Ti-W-Ru-Al compound TiWRu6Al4 [#47], (1,1) superlattice by PBEsol → ΔHf -0.59 eV per atom
niobium iridium platinum silicide (Nb2IrPtSi2) [#14], (2,2) superlattice by HSE06 → calculated E_gap 0.00 eV
lithium niobate-type magnesium metatitanate by HSE06 → V/N 10.1 Å³ per atom [experiment: MgTiO3 (R-3): volume = 10.25 Å³/atom (diffraction)]
MgYCuAsP [P3m1], 1 + 1 superlattice by PET-OMAD-S (machine-learned potential) → bulk modulus 84 GPa
B2 IrAl [#221] by AM05 (remark: doubtful: the average over energy may be far from the value at the Fermi level itself, and can even change the other way) → D(E) averaged from about 0.4 eV below to about 0.4 eV above EF 0.365 states/eV per atom
Hf3Al [Pmmn] by PBEsol → calculated E_gap 0.00 eV
MnRuAs2P2 [#3], (2,2) superlattice by PBEsol+DMFT → maximum PM-phase persistent d-shell moment 2.240 μB, largest instantaneous d-electron local moment 2.708 μB
yttrium silver germanide (YAgGe) [#194] by PET-MAD-S 1.6 (machine-learned potential) → ΔHf -0.67 eV per atom